Task: estimate the hybrid DFT (HSE06) result for rhombohedral YBi3O6 (R-3, no. 148).
Answer: theoretical minimum direct band gap 3.72 eV, theoretical Eg^SOC 3.40 eV, density ρ 7.68 g/cm3 and signed distance to the hull of all other phases (positive above) 84 meV atom⁻¹

Task: estimate the hybrid DFT (HSE06) result for Y11Bi4InS24 (P-1).
Answer: theoretical minimum direct band gap 2.64 eV and density ρ 4.32 g/cm3

Q: What does r2SCAN+rVV10 give for monoclinic Ag2ThI6 (C2/m, no. 12)?
A: The theoretical minimum direct band gap is 2.86 eV.

Experimentally, CuSCN (phase not stated) has a density of 2843 kg/m³ (298 K). Experimentally, CuSCN (rhombohedral beta-CuSCN, R3m) has a smallest direct gap of 3.84 eV (film, UV-vis absorption).
Task: estimate the hybrid DFT (HSE06) result for β-CuSCN (R3m).
Answer: theoretical minimum direct band gap 3.67 eV, density ρ 2.81 g/cm3 and signed distance to the hull of all other phases (positive above) 257 meV atom⁻¹

Q: What does hybrid DFT (HSE06) give for Ba2SrBeO4 (P21/c)?
A: The theoretical minimum direct band gap is 4.32 eV.

Task: estimate the DFT (r2SCAN) result for hexagonal AlIrO3 (P6_3/mmc, no. 194).
Answer: theoretical minimum direct band gap 2.69 eV

Task: estimate the hybrid DFT (HSE06) result for orthorhombic Tb2Te2Se (Pnma, no. 62) (remark: 4f levels left out).
Answer: theoretical minimum direct band gap 0.82 eV and theoretical Eg^SOC 0.66 eV

Q: What does hybrid DFT (HSE06) give for monoclinic KS9 (C2, no. 5)?
A: The theoretical minimum direct band gap is 2.56 eV.

When Ge0.9Sn0.1 (alloy, Fd-3m) is measured, the smallest direct gap is 0.53 eV (film, 59 nm, 82 K, photovoltage spectroscopy).
Task: estimate the hybrid DFT (HSE06) result for SnGe9 (I-4).
Answer: theoretical minimum direct band gap 0.47 eV, theoretical Eg^SOC 0.36 eV, density ρ 5.34 g/cm3 and signed distance to the hull of all other phases (positive above) 18 meV atom⁻¹

Task: estimate the hybrid DFT (HSE06) result for Mg4As2Se (Fd-3m).
Answer: theoretical minimum direct band gap 1.17 eV and theoretical Eg^SOC 1.09 eV

Q: What does hybrid DFT (HSE06) give for tetragonal NaAlTe2 (I4/mcm, no. 140)?
A: The theoretical minimum direct band gap is 2.03 eV and the theoretical Eg^SOC is 1.92 eV.

Task: estimate the hybrid DFT (HSE06) result for monoclinic CsGe2SiAsP2 (C2/m, no. 12).
Answer: theoretical minimum direct band gap 1.74 eV

Q: What does HSE06+D3 give for orthorhombic RbMg2BiTe (Pnma, no. 62)?
A: The theoretical minimum direct band gap is 1.48 eV, the theoretical Eg^SOC is 1.10 eV, the density ρ is 4.92 g/cm3 and the signed distance to the hull of all other phases (positive above) is -11 meV atom⁻¹.

When ZnTiO3 (R-3) is measured, the band gap is 3.1 eV and the density is 5.12 g/cm³ (298 K).
Task: estimate the r2SCANh result for ilmenite-type ZnTiO3 (R-3, no. 148).
Answer: theoretical minimum direct band gap 4.48 eV, density ρ 5.23 g/cm3 and signed distance to the hull of all other phases (positive above) 9 meV atom⁻¹

Q: What does hybrid DFT (HSE06) give for SiTe2 (Fdd2)?
A: The theoretical minimum direct band gap is 1.89 eV.

Q: What does hybrid DFT (HSE06) give for BaSrZrTiN4 (P4mm)?
A: The theoretical minimum direct band gap is 1.86 eV and the theoretical Eg^SOC is 1.80 eV.

Task: estimate the hybrid DFT (HSE06) result for monoclinic Ag2HgSiSeS3 (Cm, no. 8).
Answer: theoretical minimum direct band gap 1.54 eV, theoretical Eg^SOC 1.34 eV, density ρ 5.50 g/cm3 and signed distance to the hull of all other phases (positive above) 26 meV atom⁻¹

Task: estimate the hybrid DFT (HSE06) result for orthorhombic Ac2MgSiN4 (Pnma, no. 62).
Answer: theoretical minimum direct band gap 1.93 eV and theoretical Eg^SOC 1.72 eV

Task: estimate the hybrid DFT (HSE06) result for orthorhombic Ag2SnTeSe2 (Cmc2_1, no. 36).
Answer: theoretical minimum direct band gap 0.75 eV

Task: estimate the hybrid DFT (HSE06) result for monoclinic TlO(OH) (P2_1/c, no. 14).
Answer: theoretical minimum direct band gap 1.16 eV

Q: What does hybrid DFT (HSE06) give for monoclinic Bi2O5 (C2/c, no. 15)?
A: The theoretical minimum direct band gap is 0.64 eV, the theoretical Eg^SOC is 0.63 eV, the density ρ is 8.87 g/cm3 and the signed distance to the hull of all other phases (positive above) is 280 meV atom⁻¹.

Task: estimate the hybrid DFT (HSE06) result for tetragonal Pr2NiO4 (I4/mmm, no. 139) (remark: 4f levels left out).
Answer: theoretical minimum direct band gap 3.02 eV

Q: What does hybrid DFT (HSE06) give for rhombohedral IrO2H (R-3m, no. 166)?
A: The theoretical minimum direct band gap is 3.57 eV.

Task: estimate the hybrid DFT (HSE06) result for hexagonal AgBe4VO7 (P6_3mc, no. 186).
Answer: theoretical minimum direct band gap 2.24 eV and theoretical Eg^SOC 2.17 eV

In experiments on V2O5 (Pmmn), the smallest direct gap is 2.3 eV (powder, diffuse reflectance).
Task: estimate the hybrid DFT (HSE06) result for V2O5 (P-4m2).
Answer: theoretical minimum direct band gap 2.29 eV

Task: estimate the hybrid DFT (HSE06) result for monoclinic CsInSe2 (C2/c, no. 15).
Answer: theoretical minimum direct band gap 2.71 eV

Q: What does HSEsol give for monoclinic Al4Si2C5 (P2_1/c, no. 14)?
A: The theoretical minimum direct band gap is 2.32 eV, the density ρ is 3.12 g/cm3 and the signed distance to the hull of all other phases (positive above) is 24 meV atom⁻¹.

Task: estimate the PBE0 result for cubic K2DyReO6 (Fm-3m, no. 225) (remark: 4f levels left out).
Answer: theoretical minimum direct band gap 3.66 eV

Task: estimate the hybrid DFT (HSE06) result for triclinic La12BiNb3O28 (P1, no. 1).
Answer: theoretical minimum direct band gap 3.25 eV, theoretical Eg^SOC 3.24 eV, density ρ 6.33 g/cm3 and signed distance to the hull of all other phases (positive above) 37 meV atom⁻¹

Q: What does r2SCAN+U give for cubic MnIn2O4 (Fd-3m, no. 227)?
A: The theoretical minimum direct band gap is 1.51 eV and the theoretical Eg^SOC is 1.51 eV.

Task: estimate the hybrid DFT (HSE06) result for trigonal Zr2(CN2)N2 (P-3m1, no. 164).
Answer: theoretical minimum direct band gap 3.34 eV, density ρ 4.77 g/cm3 and signed distance to the hull of all other phases (positive above) -42 meV atom⁻¹

Task: estimate the DFT (r2SCAN) result for chalcopyrite BeSiN2.
Answer: theoretical minimum direct band gap 4.21 eV